According to r2SCAN+D3, chalcopyrite ZnGeP2 (space group I-42d) has a static dielectric constant κ of 12.0. In experiments on it, the static permittivity is 11.48 (chalcopyrite).
According to DFT-PBEsol, VOCl (space group Pmmn) has a length of lattice vector a of 3.153 angstrom, a cell length b of 3.839 angstrom and a c-axis length of 7.973 angstrom. Experimentally, VOCl (Pmmn) has a = 3.78, b = 3.3, c = 7.91 Å (orthorhombic layered oxyhalide (FeOCl type), on the paper's own axes).
According to MS2, cubic perovskite cesium trichlorostannate has a mean atomic volume of 35.1 Å3/atom. Experiment gives it a volume of 33.35 Å³/atom (diffraction).
According to HSE06+D3, lithium calcium hexafluoroaluminate (space group P-31c, No. 163) has a ΔEf of -3.77 eV per atom.
At the DFT (LDA) level, scheelite-type europium(II) tungstate (remark: in its own antiferromagnetic order) shows a net spin moment of 0.00 μ_B/atom.
At the r2SCAN+D3 level, scheelite calcium tungsten oxide shows a longitudinal velocity of sound of 4.75 km/s, a transverse sound velocity of 2.51 km/s and a Debye temperature of 354 K. As measured, it has a longitudinal speed of sound of 4.616 km/s (tetragonal, 293 K, Hill average of measured adiabatic single-crystal elastic constants), a transverse speed of sound of 2.466 km/s (tetragonal, 293 K, Hill average of measured adiabatic single-crystal elastic constants) and a Debye temperature of 246.5 K (from elastic constants extrapolated to 0 K, counting 2 ions (Ca, WO4) per formula unit).
At the B3LYP level, rhombohedral perovskite caesium germanium bromide (structure from r2SCAN with the rVV10 vdW correction) shows a calculated direct band gap of 2.04 eV.
According to DFT-r2SCAN, CaFe4Sb12 (space group Im-3, No. 204) has a length of lattice vector a of 9.199 angstrom. Measurements on CaFe4Sb12 (Im-3) find a = 9.159 Å (polycrystal, powder X-ray diffraction).
According to AM05, beta-nickel monoaluminide has a B0 of 175 GPa. Measurements on it find a bulk modulus of 166 GPa.
According to PBE+D3, YAG (yttrium aluminum garnet) has a length of lattice vector a of 12.030 angstrom. Measurements on Y3Al5O12 (Ia-3d) find a = 12.002 Å (garnet).
At the DFT-PBE level, orthorhombic perovskite lanthanum indate shows a length of lattice vector a of 6.006 angstrom, a cell length b of 8.340 angstrom and a c-axis length of 5.768 angstrom. Experimentally, it has a = 5.938, b = 8.214, c = 5.723 Å (295 K, X-ray diffraction, on the paper's own axes).
According to LAK, Ba2YInSe5 (space group Cmc2_1, No. 36) (structure from r2SCAN with the rVV10 vdW correction) has a calculated direct band gap of 1.94 eV. In the lab, it shows a band gap of 2.31 eV (powder, diffuse reflectance).